Relaxed structures from a DFT study of interstitial Ag in CaF2 (Fm-3m)

They can include metastable forms and reference structures, such as a clean host or a free molecule. Learned potentials proposed many of the starting structures, and made any amorphous part.

A periodic cell (AgCa39F78, atomic moments summing to 0.7 μB), relaxed in r2SCAN:
118
Lattice="-8.1575 5.4383 8.1575 -8.1575 -8.1575 5.4383 8.1575 5.4383 8.1575" pbc="T T T"
F -1.352 -1.374 1.354
Ca -2.693 -0.029 2.696
F -3.991 1.271 3.992
F -4.077 -4.08 4.078
F -4.073 -1.398 4.075
F -1.354 -1.366 4.08
F -1.317 1.353 4.077
F 1.369 1.361 4.081
Ca -5.438 -5.426 5.444
Ca -2.717 -2.729 5.438
Ca -5.439 -0.115 5.442
Ca 0.015 -0.006 5.436
Ag -5.44 2.72 5.438
Ca -2.605 2.718 5.439
Ca 2.72 2.719 5.438
F -6.795 -6.794 6.804
F -6.794 -4.086 6.798
F -4.082 -4.085 6.801
F -6.803 -1.4 6.807
F -4.075 -1.4 6.805
F -1.365 -1.352 6.785
F -1.318 1.355 6.804
F 1.368 1.363 6.796
F -1.318 4.084 6.803
F 1.368 4.075 6.794
F 4.07 4.076 6.796
F -6.885 1.272 6.888
F -3.994 1.27 6.888
F -6.887 4.169 6.884
F -3.989 4.167 6.884
Ca 2.719 5.426 8.146
Ca -8.143 -5.436 8.153
Ca -5.438 -2.731 8.168
Ca -8.183 -0.026 8.187
Ca -2.694 -0.026 8.186
Ca 0.014 2.716 8.162
Ca -5.438 2.721 8.272
F -9.475 -4.076 9.51
F -6.79 -4.082 9.52
F -4.086 -4.081 9.52
F -9.524 -1.369 9.534
F -6.794 -1.364 9.522
F -4.084 -1.363 9.521
F -1.353 -1.367 9.531
F -9.522 1.359 9.522
F -1.355 1.36 9.524
F 1.364 1.366 9.513
F -1.366 4.064 9.508
F 1.362 4.074 9.515
F 4.077 4.075 9.512
F -6.804 1.354 9.557
F -4.073 1.354 9.555
F -6.801 4.085 9.556
F -4.075 4.085 9.559
Ca -8.144 -2.715 10.88
Ca -2.733 -2.714 10.88
Ca -10.874 0.01 10.879
Ca -5.439 -0.007 10.889
Ca -0.002 0.01 10.877
Ca -8.162 2.718 10.888
Ca -2.715 2.717 10.888
Ca 2.72 2.706 10.87
Ca -5.438 5.449 10.889
Ca -0.025 5.409 10.852
F -9.51 -1.353 12.234
F -6.796 -1.36 12.232
F -4.082 -1.361 12.23
F -1.365 -1.352 12.236
F -12.231 -1.322 12.242
F -9.519 1.361 12.239
F -6.798 1.36 12.236
F -4.079 1.358 12.238
F -1.359 1.359 12.236
F 1.359 1.36 12.237
F 1.356 4.041 12.229
F -6.795 4.08 12.243
F -4.08 4.079 12.242
F -1.365 4.072 12.238
F 1.267 6.71 12.151
F -4.086 6.799 12.239
F -1.402 6.791 12.233
Ca -10.851 -2.69 13.621
Ca -0.025 -2.69 13.621
Ca -8.161 0.002 13.585
Ca -2.716 0.001 13.586
Ca -5.437 2.726 13.583
Ca -0.002 2.708 13.595
Ca -2.732 5.433 13.593
Ca -0.116 8.159 13.596
F -6.801 -1.367 14.914
F -4.076 -1.367 14.916
F -9.522 1.359 14.949
F -6.802 1.366 14.917
F -4.072 1.367 14.915
F -6.794 4.082 14.95
F -1.35 4.087 14.941
F -12.24 -1.356 14.957
F -9.509 -1.345 14.966
F -1.366 -1.346 14.964
F -1.355 1.358 14.951
F -4.082 4.083 14.951
F -4.085 6.8 14.95
F -1.402 6.795 14.964
F -1.402 9.525 14.959
Ca -5.439 -0.001 16.201
Ca -10.891 0.003 16.311
Ca -8.183 2.746 16.286
Ca -2.692 2.745 16.287
Ca -5.437 5.45 16.303
Ca -2.733 8.155 16.32
F -6.887 1.448 17.582
F -3.992 1.449 17.585
F -9.56 1.365 17.669
F -6.801 4.12 17.666
F -4.073 4.122 17.665
F -4.081 6.806 17.673
Ca -5.438 2.835 19.028
F -6.803 4.116 20.397

A periodic cell (AgCa39F78, charge +2, atomic moments summing to 1 μB), relaxed in r2SCAN:
118
Lattice="-8.1575 5.4383 8.1575 -8.1575 -8.1575 5.4383 8.1575 5.4383 8.1575" pbc="T T T"
F -1.356 -1.356 1.355
Ca -2.685 -0.04 2.689
F -4.078 -4.056 4.077
F -1.362 -1.359 4.072
F -4.075 -1.303 4.083
F -1.416 1.353 4.072
F 1.331 1.363 4.071
F -4.221 1.514 4.235
Ca -5.438 -5.419 5.448
Ca -2.708 -2.728 5.441
Ca 0.012 -0.012 5.429
Ag -5.437 2.72 5.438
Ca 2.719 2.72 5.438
Ca -5.478 -0.236 5.498
Ca -2.482 2.761 5.481
F -6.653 3.927 6.64
F -6.805 -6.794 6.788
F -6.798 -4.086 6.802
F -4.089 -4.072 6.796
F -6.827 -1.409 6.84
F -4.073 -1.381 6.83
F -1.366 -1.349 6.79
F -6.779 1.334 6.791
F -4.097 1.369 6.826
F -1.341 1.356 6.817
F 1.353 1.367 6.786
F -4.061 4.051 6.761
F -1.317 4.11 6.833
F 1.376 4.077 6.808
F 4.106 4.076 6.806
Ca -8.145 -5.43 8.148
Ca -5.438 -2.75 8.2
Ca -8.179 -0.028 8.186
Ca -2.692 -0.027 8.191
Ca 0.034 2.716 8.185
Ca 2.723 5.412 8.158
Ca -5.398 2.667 8.39
F -6.807 4.085 9.448
F -9.499 -4.058 9.515
F -6.805 -4.084 9.531
F -4.073 -4.084 9.528
F -9.514 -1.361 9.525
F -6.786 -1.355 9.534
F -4.076 -1.364 9.54
F -1.351 -1.369 9.525
F -6.8 1.339 9.541
F -9.507 1.369 9.506
F -1.351 1.359 9.521
F 1.371 1.354 9.517
F -4.061 4.085 9.518
F -1.359 4.075 9.519
F 1.368 4.08 9.537
F 4.088 4.076 9.527
F -4.046 1.327 9.561
Ca -8.125 -2.693 10.889
Ca -2.732 -2.707 10.886
Ca -10.854 0.034 10.87
Ca -5.433 -0.027 10.921
Ca -0.01 0.01 10.873
Ca -8.168 2.717 10.882
Ca -2.694 2.716 10.901
Ca 2.721 2.7 10.865
Ca -0.024 5.412 10.857
Ca -5.443 5.465 10.875
F -1.356 -1.359 12.242
F -12.22 -1.338 12.229
F -9.521 -1.349 12.227
F -1.358 1.347 12.24
F 1.36 1.337 12.236
F -9.52 1.373 12.232
F -6.802 1.362 12.226
F -4.075 1.357 12.246
F -6.803 4.087 12.192
F -4.086 4.082 12.208
F -1.356 4.07 12.244
F 1.345 4.058 12.242
F -4.095 6.799 12.224
F -1.4 6.769 12.202
F -6.792 -1.362 12.264
F -4.074 -1.369 12.28
F 1.344 6.825 12.274
Ca -10.851 -2.691 13.615
Ca -0.033 -2.678 13.625
Ca -8.183 0.005 13.57
Ca -2.709 0.003 13.589
Ca -5.444 2.747 13.551
Ca -0.022 2.686 13.601
Ca -2.751 5.413 13.582
Ca -0.236 8.118 13.553
F -12.245 -1.361 14.933
F -6.83 1.393 14.911
F -4.077 1.381 14.931
F -6.801 4.085 14.931
F -4.089 4.075 14.938
F -1.359 4.08 14.947
F -4.072 6.802 14.939
F -9.517 -1.354 14.954
F -6.815 -1.364 14.953
F -4.071 -1.367 15.022
F -1.361 -1.363 14.96
F -1.37 1.35 14.965
F -9.526 1.361 14.95
F -1.377 6.778 14.956
F -1.304 9.524 14.963
Ca -5.479 0.052 16.081
Ca -10.911 0.004 16.287
Ca -8.184 2.746 16.282
Ca -2.696 2.748 16.286
Ca -5.438 5.47 16.271
Ca -2.732 8.149 16.323
F -6.781 1.35 17.646
F -6.803 4.1 17.641
F -4.048 4.127 17.631
F -9.538 1.366 17.657
F -4.096 1.387 17.681
F -4.077 6.804 17.669
Ca -5.397 2.956 18.974
F -6.8 4.022 20.389

A periodic cell (AgCa39F78, charge -1), relaxed in r2SCAN:
118
Lattice="-8.1575 5.4383 8.1575 -8.1575 -8.1575 5.4383 8.1575 5.4383 8.1575" pbc="T T T"
F -1.343 -1.34 1.365
Ca -2.677 -0.01 2.726
F -4.049 -4.069 4.082
F -4.046 -1.357 4.092
F -1.336 -1.387 4.081
F -4.062 1.345 4.071
F -1.34 1.332 4.085
F 1.367 1.326 4.079
Ca -5.402 -5.445 5.431
Ca -5.409 0.014 5.426
Ca 0.021 -0.025 5.42
Ca -2.714 -2.73 5.455
Ca -2.754 2.653 5.462
Ca 2.762 2.669 5.461
F -6.736 -1.282 6.649
F -6.705 -4.136 6.734
F -6.794 -6.748 6.799
F -4.072 -4.06 6.806
F -4.071 -1.368 6.81
F -1.337 -1.389 6.79
F -4.101 1.346 6.803
F -1.344 1.303 6.789
F 1.368 1.278 6.804
F 1.402 3.901 6.846
F -6.801 4.093 6.784
F -4.067 4.093 6.779
F 4.104 4.08 6.811
F -6.849 1.388 6.881
F -1.402 3.948 6.88
Ca -8.368 -0.159 7.825
Ca -2.681 -0.035 8.125
Ca -5.41 2.78 8.138
Ca -8.133 -5.336 8.16
Ca -5.63 -2.664 8.201
F -8.134 -2.633 8.198
Ca 0.037 2.652 8.191
Ca 2.741 5.392 8.211
F -9.864 -1.123 9.291
F -9.384 1.446 9.418
F -4.088 -4.054 9.516
F -1.366 -1.369 9.518
F -4.065 -1.316 9.521
F -1.267 1.335 9.524
F 1.424 1.334 9.531
F -3.822 1.448 9.451
F -4.047 4.115 9.512
F -1.301 4.099 9.496
F 1.384 4.051 9.537
F 4.115 4.054 9.541
F -6.811 4.214 9.476
F -9.615 -4.195 9.605
F -6.728 -4.195 9.622
F -6.34 1.786 9.853
Ag -7.41 -0.579 10.257
Ca -5.456 5.451 10.848
Ca -2.74 -2.722 10.862
Ca -10.884 0.014 10.868
Ca 0.025 -0.007 10.885
Ca -5.024 0.247 10.918
Ca -8.102 2.717 10.873
Ca 2.745 2.714 10.893
Ca -2.602 2.795 10.866
Ca 0.037 5.456 10.879
Ca -8.2 -3.023 10.955
F -9.595 -1.449 12.138
F -12.25 -1.36 12.24
F -1.376 -1.356 12.226
F -9.47 1.34 12.228
F -1.288 1.363 12.222
F 1.398 1.354 12.228
F -6.768 4.045 12.241
F -4.081 4.108 12.196
F -1.31 4.121 12.174
F 1.392 4.078 12.204
F -4.086 6.824 12.196
F -1.353 6.829 12.183
F -4.091 -1.334 12.274
F -3.881 1.501 12.336
F 1.372 6.809 12.306
F -6.642 1.253 12.382
F -7.028 -1.716 12.57
Ca -2.776 5.46 13.501
Ca -10.867 -2.714 13.588
Ca 0.001 -2.689 13.594
Ca -8.132 -0.046 13.6
Ca -2.691 -0.033 13.631
Ca -5.413 2.726 13.644
Ca 0.001 8.175 13.595
Ca 0.036 2.672 13.659
F -1.527 4.025 14.683
F -1.436 6.822 14.837
F -12.219 -1.355 14.948
F -9.51 -1.36 14.93
F -9.506 1.346 14.947
F -1.393 1.259 14.896
F -4.047 -1.385 14.979
F -1.33 -1.371 14.974
F -4.082 1.331 14.978
F -6.797 1.355 15.007
F -6.8 4.053 14.962
F -4.095 4.077 14.958
F -4.072 6.781 14.958
F -1.352 9.534 14.951
F -6.745 -1.349 15.075
Ca -10.888 0.034 16.293
Ca -5.418 0.011 16.339
Ca -8.156 2.703 16.318
Ca -2.626 2.675 16.286
Ca -5.413 5.406 16.325
Ca -2.685 8.158 16.319
F -4.089 1.344 17.689
F -9.529 1.369 17.678
F -6.805 1.356 17.682
F -6.84 4.068 17.669
F -4.185 4.059 17.701
F -4.035 6.804 17.67
Ca -5.444 2.719 19.026
F -6.797 4.082 20.391

A periodic cell (AgCa39F78, charge -1), relaxed in r2SCAN:
118
Lattice="-8.1575 5.4383 8.1575 -8.1575 -8.1575 5.4383 8.1575 5.4383 8.1575" pbc="T T T"
F -1.372 -1.412 1.361
Ca -2.726 -0.032 2.741
F -4.321 -3.879 4.116
F -4.111 -1.313 4.089
F -1.377 -1.329 4.098
F -1.361 1.293 4.075
F 1.35 1.286 4.079
F -4.087 1.357 4.1
Ca -0.022 -0.027 5.447
Ca 2.789 2.649 5.426
Ca -5.363 -5.452 5.485
Ca -2.75 -2.789 5.486
Ca -5.453 -0.012 5.47
Ca -2.752 2.68 5.453
F -6.828 -4.116 6.749
F -1.343 4.006 6.721
F 1.422 4.056 6.737
F -6.81 -6.863 6.773
F -6.814 -1.384 6.833
F -4.09 -1.344 6.811
F -1.373 -1.348 6.83
F -6.806 1.336 6.834
F -4.095 1.347 6.816
F -1.372 1.338 6.797
F 1.361 1.368 6.788
F -6.797 4.05 6.801
F 4.097 4.037 6.817
F -4.07 4.074 6.803
F -4.159 -4.015 6.909
Ca -8.164 -5.562 8.055
Ca -0.03 2.729 8.138
Ca -5.43 -2.71 8.172
Ca -8.18 -0.051 8.172
Ca -2.725 -0.008 8.17
Ca -5.437 2.708 8.17
Ca 2.746 5.442 8.175
F -9.199 -1.803 9.107
F -6.676 -4.302 9.349
F -9.582 -4.33 9.395
F -4.042 -4.1 9.546
F -4.037 -1.368 9.524
F -1.344 -1.347 9.543
F -9.632 1.243 9.508
F -6.826 1.299 9.539
F -4.101 1.342 9.523
F -1.38 1.366 9.505
F 1.306 1.374 9.497
F -6.814 4.033 9.511
F -4.09 4.059 9.499
F -1.384 4.1 9.458
F 1.32 4.106 9.482
F 4.07 4.083 9.53
F -6.687 -1.501 9.64
Ca -8.094 -3.185 10.6
Ca -2.733 2.727 10.836
Ca -2.704 -2.749 10.874
Ca -5.446 -0.023 10.929
Ca -0.008 0.008 10.897
Ca -8.175 2.693 10.871
Ca 2.611 2.799 10.864
Ca -5.461 5.374 10.886
Ca -0.007 5.426 10.905
Ca -11.215 0.219 11.035
Ag -8.916 -0.962 11.578
F -12.416 -1.408 12.155
F -3.994 -1.407 12.226
F -1.344 -1.383 12.235
F -4.089 1.35 12.236
F -1.402 1.35 12.213
F 1.288 1.359 12.213
F -9.581 1.573 12.178
F -6.817 4.056 12.246
F -4.086 4.053 12.232
F -1.374 4.058 12.176
F -4.073 6.77 12.229
F -6.833 1.415 12.3
F 1.326 4.09 12.268
F -1.369 6.795 12.252
F 1.36 6.791 12.3
F -6.548 -1.171 12.527
Ca -10.865 -2.528 13.553
F -10.927 -0.03 13.563
Ca -2.726 -0.029 13.572
Ca -5.438 2.719 13.595
Ca -0.024 2.69 13.593
Ca -2.719 5.428 13.562
Ca -0.018 8.127 13.61
Ca -8.112 0.116 13.866
F -1.401 4.077 14.814
F -1.375 -1.429 14.92
F -4.078 1.324 14.929
F -1.365 1.306 14.908
F -4.11 4.069 14.941
F -4.062 -1.367 14.976
F -6.808 4.096 14.969
F -4.061 6.76 14.96
F -1.364 6.778 14.968
F -1.361 9.489 14.969
F -12.327 -1.457 15.054
F -9.424 -1.399 15.058
F -6.762 -1.354 15.1
F -6.724 1.436 15.069
F -9.452 1.48 15.088
Ca -10.888 -0.006 16.2
Ca -2.742 2.682 16.252
Ca -5.449 5.443 16.309
Ca -2.72 8.13 16.323
Ca 0.001 10.839 16.294
Ca -5.413 -0.013 16.355
Ca -8.139 2.774 16.388
F -4.008 4.138 17.643
F -6.811 1.342 17.705
F -9.499 1.351 17.705
F -4.088 1.371 17.674
F -6.761 4.101 17.699
F -4.208 6.891 17.661
Ca -5.455 2.687 19.02
F -6.842 4.064 20.397

A periodic cell (AgCa20F40, charge -1), relaxed in r2SCAN with forces of up to 0.21 eV/Å left:
61
Lattice="-2.7192 5.4383 8.1575 8.1575 5.4383 2.7192 -8.1575 5.4383 -2.7192" pbc="T T T"
F -6.772 6.794 -1.532
F -4.019 6.774 -1.328
Ca -5.431 5.407 -0.073
Ca -2.743 2.753 -0.029
Ca -2.626 8.106 -0.011
F -1.289 6.737 1.222
F -6.792 6.831 1.189
F -1.359 9.497 1.242
F -4.089 4.081 1.255
F -1.358 4.059 1.27
F -4.065 6.802 1.294
F 1.358 9.527 1.342
F 1.305 6.856 1.377
F 4.031 6.884 1.399
F -4.084 9.523 1.41
F 1.282 4.061 1.485
F 4.192 4.156 1.668
Ca -0.054 2.715 2.645
Ca -2.7 5.428 2.609
Ca -5.438 8.158 2.613
Ca -2.745 10.897 2.643
Ca 2.679 5.5 2.698
Ca -0.021 8.21 2.683
F -1.56 6.988 3.775
F -1.256 9.781 3.811
F -1.298 4.14 3.993
F -4.252 6.642 3.957
F 4.059 6.816 4.048
F 6.798 6.777 4.015
F -4.097 9.471 4.023
F -4.086 12.174 4.032
F -1.403 12.364 3.99
F 1.367 4.07 4.061
F 1.289 6.8 4.056
F -9.476 9.326 4.095
F -6.787 9.402 4.054
F 1.43 9.58 4.133
Ca -3.055 7.933 5.301
Ca -0.025 11.062 5.337
Ca -0.005 5.329 5.435
Ca 2.729 8.109 5.435
Ca -5.434 10.851 5.395
Ca -2.775 13.641 5.356
Ag -0.514 8.407 5.96
F -1.925 6.186 6.192
F 4.248 9.46 6.592
F -1.475 12.232 6.63
F 1.387 12.272 6.627
F -6.791 9.518 6.722
F -4.016 9.489 6.74
F -4.073 12.203 6.727
F 1.328 6.567 6.769
F -4.298 6.77 6.801
F 1.915 8.994 7.269
F -0.023 10.663 7.942
Ca -2.565 10.837 8.088
Ca -0.014 13.458 8.107
Ca 2.528 10.864 8.173
Ca 0.179 8.355 8.506
F 4.066 9.505 9.418
Ca 5.416 10.825 10.784

A periodic cell (AgCa39F78, charge -1), relaxed in r2SCAN:
118
Lattice="-8.1575 5.4383 8.1575 -8.1575 -8.1575 5.4383 8.1575 5.4383 8.1575" pbc="T T T"
F -1.401 -1.231 1.339
Ca -2.765 0.047 2.701
F -1.47 -1.262 4
F -4.018 -4.09 4.072
F -4.087 -1.378 4.091
F -4.071 1.337 4.122
F -1.362 1.375 4.081
F 1.344 1.357 4.072
Ca -2.565 -2.756 5.439
Ca -0.02 -0.1 5.428
Ca 2.686 2.703 5.433
Ca -5.464 -5.407 5.47
Ca -5.431 -0.027 5.461
Ca -2.699 2.704 5.472
F -6.8 -6.763 6.808
F -6.816 -4.059 6.808
F -4.089 -4.075 6.792
F -4.071 -1.386 6.792
F -6.8 -1.35 6.804
F -4.096 1.347 6.812
F -1.363 1.282 6.796
F 1.334 1.332 6.778
F -6.803 1.36 6.841
F -4.112 4.039 6.813
F 1.359 3.995 6.802
F -6.843 4.063 6.848
F 4.047 4.083 6.779
F -1.415 -1.33 6.869
F -1.324 3.898 6.856
Ca -5.447 -2.717 8.15
Ca -2.744 5.388 8.149
Ca -8.172 -5.436 8.165
Ca -8.187 0.041 8.156
Ca -2.75 -0.002 8.17
Ca -5.454 2.711 8.187
Ca 0.013 2.665 8.169
Ca 2.692 5.426 8.162
F -9.673 -1.247 9.297
F -9.415 1.619 9.284
F -9.535 -4.078 9.494
F -6.806 -4.087 9.51
F -4.102 -4.092 9.512
F -6.842 -1.365 9.508
F -4.106 -1.384 9.521
F -4.074 1.348 9.507
F -1.36 1.348 9.521
F 1.371 1.345 9.536
F -4.086 4.067 9.524
F -1.351 4.073 9.517
F 1.355 4.059 9.529
F 4.059 4.077 9.514
F -6.793 4.154 9.487
F -1.403 -1.349 9.552
F -6.739 1.433 9.644
Ca -11.221 -0.2 10.794
Ca -8.199 -2.787 10.872
Ca -2.743 -2.724 10.881
Ca -5.423 -0.045 10.908
Ca -0.015 0.003 10.891
Ca -2.701 2.724 10.869
Ca 2.739 2.724 10.895
Ca -8.173 2.934 10.874
Ca 0.002 5.423 10.872
Ca -5.412 5.468 10.856
Ag -8.702 0.296 11.456
F -10.119 -1.974 11.694
F -1.409 -1.347 12.239
F -3.925 1.379 12.173
F -1.292 1.37 12.242
F 1.398 1.368 12.242
F -4.062 4.084 12.226
F -1.348 4.082 12.211
F 1.365 4.075 12.233
F -6.702 4.151 12.163
F -4.093 6.795 12.241
F -1.367 6.789 12.178
F -6.876 -1.56 12.278
F -12.477 -1.383 12.292
F -4.093 -1.385 12.253
F 1.27 -1.343 12.25
F 1.354 6.775 12.293
F -6.275 0.911 12.698
F -8.211 2.519 13.39
Ca -0.03 -2.679 13.59
Ca -2.743 0.029 13.583
Ca -5.506 2.746 13.636
Ca 0.006 2.732 13.594
Ca -2.73 5.42 13.574
Ca -0.024 8.144 13.614
Ca -7.965 0.201 13.993
F -9.479 -1.372 14.864
F -1.354 1.372 14.946
F -4.083 4.097 14.938
F -1.355 4.079 14.874
F -4.105 6.801 14.933
F -1.402 6.791 14.867
F -12.215 -1.356 14.955
F -4.086 -1.345 14.963
F -1.37 -1.303 14.953
F -4.063 1.357 14.951
F -6.791 4.142 15.005
F -1.381 9.533 14.961
F -6.727 -1.372 15.073
F -9.589 1.326 15.141
F -6.654 1.467 15.289
Ca -10.911 -0.021 16.337
Ca -2.742 2.701 16.271
Ca -8.192 2.774 16.34
Ca -5.477 5.447 16.283
Ca -2.75 8.192 16.272
Ca -5.38 -0.01 16.411
F -4.263 3.956 17.584
F -4.105 6.785 17.634
F -4.071 1.332 17.718
F -9.542 1.355 17.733
F -6.858 4.081 17.708
F -6.832 1.324 17.784
Ca -5.519 2.66 19.07

A periodic cell (AgCa20F40, atomic moments summing to 0.7 μB), relaxed in r2SCAN:
61
Lattice="-2.7192 5.4383 8.1575 8.1575 5.4383 2.7192 -8.1575 5.4383 -2.7192" pbc="T T T"
F -6.773 6.805 -1.391
Ca -2.713 2.715 -0.117
Ca -5.458 5.451 -0.042
Ca -2.728 8.153 -0.024
F 1.385 4.067 1.328
F -4.162 4.157 1.254
F -1.273 4.157 1.258
F -6.767 6.794 1.348
F -4.081 6.824 1.339
F -1.35 6.824 1.346
F 1.362 6.797 1.342
F -4.078 9.485 1.337
F -1.353 9.485 1.344
F 1.361 9.511 1.338
Ca 0.097 2.716 2.705
Ca 2.701 5.418 2.682
Ca -2.719 5.542 2.703
Ca -5.447 8.156 2.708
Ca 0.012 8.155 2.693
Ca -2.719 10.767 2.704
F 3.996 6.71 3.978
F 6.883 6.71 3.979
F 1.39 4.08 4.064
F -1.275 4.161 4.149
F -4.084 6.825 4.059
F -1.359 6.824 4.064
F 1.329 6.79 4.058
F -9.496 9.503 4.088
F -6.799 9.512 4.06
F -4.087 9.485 4.058
F -1.356 9.486 4.065
F 1.329 9.518 4.06
F -4.164 12.151 4.146
F -1.276 12.152 4.15
Ca 0.02 5.457 5.445
Ca -2.708 8.155 5.425
Ca 2.619 8.154 5.416
Ag 5.44 8.155 5.424
Ca -10.852 10.857 5.404
Ca -5.462 10.856 5.439
Ca 0.019 10.855 5.444
Ca -2.724 13.594 5.521
F -4.071 6.795 6.748
F -4.074 9.518 6.749
F -1.36 6.797 6.781
F 1.338 6.805 6.798
F -6.812 9.506 6.757
F -1.358 9.513 6.78
F 1.336 9.508 6.797
F -6.798 12.235 6.779
F -4.081 12.23 6.812
F -1.341 12.243 6.804
F 1.358 12.235 6.776
F 3.993 9.599 6.863
Ca 0 8.154 8.138
Ca -2.695 10.889 8.122
Ca 0.004 13.594 8.14
Ca 2.698 10.892 8.158
F 1.359 9.512 9.498
F 4.074 9.514 9.533
F 1.34 12.242 9.477

A periodic cell (AgCa20F40, charge +3, net moment 2 μB), relaxed in HSE06 with forces of up to 0.15 eV/Å left:
61
Lattice="-2.7192 5.4383 8.1575 8.1575 5.4383 2.7192 -8.1575 5.4383 -2.7192" pbc="T T T"
F -6.732 6.765 -1.433
Ca -2.719 2.72 -0.005
Ca -5.394 5.425 -0.019
Ca -2.721 8.155 0.001
Ca -0.047 5.396 0.057
F -4.062 4.064 1.332
F -6.752 6.705 1.312
F -4.026 6.768 1.335
F 1.322 6.786 1.321
F -4.138 9.523 1.322
F -1.348 4.045 1.441
F 1.397 4.09 1.392
F -1.368 6.766 1.358
F -1.401 9.494 1.354
F 1.294 9.547 1.428
F -6.902 9.268 1.459
Ca 0.086 2.628 2.437
Ca -2.742 5.447 2.671
Ca 2.765 5.478 2.656
Ca 8.115 5.453 2.734
Ca -5.166 8.09 2.664
Ca -0.067 8.123 2.694
Ag -8.158 8.156 2.716
Ca -2.773 10.821 2.653
F 1.346 6.682 4.048
F 4.083 6.784 4.032
F -7.012 9.409 3.955
F 1.381 9.372 4.048
F -4.12 6.776 4.108
F -1.433 6.787 4.077
F 6.773 6.761 4.127
F -4.172 9.525 4.088
F -1.423 9.531 4.058
F -9.563 9.608 4.121
F -3.986 12.227 4.063
F -1.145 12.343 4.195
F -1.241 3.975 4.288
Ca 2.773 8.122 5.39
Ca 0.073 10.563 5.36
Ca -0.072 5.75 5.51
Ca -2.775 8.194 5.48
Ca -5.384 10.926 5.5
Ca -2.987 13.66 5.486
F 1.24 12.339 6.582
F -6.775 9.553 6.744
F -1.255 12.484 6.694
F -4.095 6.809 6.82
F 1.424 6.783 6.814
F -1.381 6.941 6.821
F -4.082 9.53 6.839
F 1.433 9.525 6.796
F 4.121 9.537 6.764
F -1.345 9.632 6.822
F -4.02 12.231 6.829
F -6.755 12.259 6.796
Ca 0.064 8.19 8.178
Ca 2.741 10.871 8.198
Ca -0.083 13.685 8.433
F 1.348 12.267 9.431
F 1.371 9.546 9.512
F 4.025 9.545 9.536

A periodic cell (AgCa20F40, charge +2, net moment 1 μB), relaxed in HSE06:
61
Lattice="-2.7192 5.4383 8.1575 8.1575 5.4383 2.7192 -8.1575 5.4383 -2.7192" pbc="T T T"
F -6.796 6.791 -1.309
Ca -5.402 5.417 -0.052
Ca -2.722 2.719 -0.019
Ca -2.722 8.157 -0.019
F -4.079 4.087 1.32
F -1.379 4.111 1.304
F 1.378 4.095 1.321
F -4.139 6.793 1.335
F -1.392 6.81 1.331
F -1.374 9.54 1.337
F 1.351 9.522 1.27
F 1.335 6.78 1.359
F 4.092 6.764 1.377
F -4.061 9.523 1.351
F -6.95 6.979 1.511
Ca -0.022 2.786 2.475
Ca -2.732 5.446 2.679
Ca 2.74 5.43 2.71
Ca 8.115 5.458 2.732
Ag -8.161 8.157 2.7
Ca -5.204 8.188 2.748
Ca -0.041 8.183 2.654
Ca -2.72 10.89 2.691
F -9.371 9.335 3.888
F -1.336 4.078 4.027
F -1.374 6.835 4.05
F 1.369 6.884 4.023
F -6.791 9.463 4.017
F 1.354 9.595 4.019
F -4.118 12.217 4.028
F 1.337 4.128 4.08
F -4.066 6.786 4.08
F 4.085 6.797 4.056
F 6.796 6.814 4.062
F -4.045 9.535 4.091
F -1.377 9.51 4.065
F -1.373 12.289 4.102
Ca 0.032 5.684 5.365
Ca 2.743 8.175 5.376
Ca -5.444 10.862 5.428
Ca -2.96 13.563 5.371
Ca -2.75 8.139 5.462
Ca -0.038 10.629 5.473
F -1.361 6.719 6.819
F -4.085 6.788 6.799
F 1.371 6.803 6.773
F -1.375 9.43 6.815
F -6.803 9.499 6.776
F -4.091 9.516 6.782
F 1.367 9.478 6.788
F 4.059 9.527 6.758
F -6.79 12.211 6.782
F -4.103 12.229 6.768
F -1.343 12.185 6.759
F 1.33 12.235 6.811
Ca -2.746 10.884 8.128
Ca 0.034 8.13 8.184
Ca 2.725 10.867 8.159
Ca 0.016 13.527 8.363
F 1.385 9.503 9.507
F 4.133 9.52 9.503

A periodic cell (AgCa20F40, charge +1), relaxed in HSE06:
61
Lattice="-2.7192 5.4383 8.1575 8.1575 5.4383 2.7192 -8.1575 5.4383 -2.7192" pbc="T T T"
F -4.083 4.079 -1.358
F -6.793 6.789 -1.398
Ca -2.722 2.718 -0.019
Ca -5.429 5.44 -0.014
Ca -2.722 8.157 -0.019
F -4.075 4.081 1.34
F -1.362 4.08 1.32
F 1.364 4.086 1.321
F -6.784 6.783 1.33
F -4.061 6.795 1.341
F -1.364 6.794 1.334
F -4.061 9.518 1.341
F -1.364 9.519 1.334
F 1.349 6.789 1.359
F 4.074 6.795 1.361
F 1.349 9.525 1.359
Ca 0.005 2.718 2.527
Ca -2.718 5.435 2.688
Ca 2.729 5.434 2.705
Ag -8.161 8.157 2.699
Ca -5.269 8.157 2.708
Ca -0.025 8.157 2.679
Ca -2.717 10.879 2.688
F -1.373 4.091 4.041
F 1.374 4.091 4.049
F 6.796 6.795 4.039
F -1.373 12.222 4.042
F -4.063 6.789 4.067
F -1.371 6.818 4.056
F 1.361 6.817 4.051
F 4.082 6.794 4.059
F -9.538 9.529 4.07
F -6.791 9.529 4.077
F -4.063 9.524 4.067
F -1.371 9.496 4.056
F 1.361 9.496 4.051
F -4.101 12.227 4.052
Ca -0.003 5.615 5.419
Ca -2.744 8.157 5.442
Ca 2.737 8.157 5.397
Ca -0.003 10.698 5.419
Ca -5.446 10.873 5.432
Ca -2.895 13.595 5.41
F -4.089 6.794 6.779
F -1.367 6.817 6.787
F 1.364 6.817 6.782
F -4.089 9.52 6.779
F -1.367 9.496 6.787
F 1.365 9.497 6.782
F 4.056 9.525 6.771
F -6.8 12.232 6.785
F -4.102 12.234 6.777
F -1.38 12.222 6.788
F 1.367 12.223 6.796
Ca -2.735 10.879 8.133
Ca 0.019 8.157 8.159
Ca 2.711 10.879 8.151
Ca -0.012 13.595 8.311
F 1.357 9.519 9.504
F 4.055 9.518 9.496
Ca 5.422 10.873 10.853
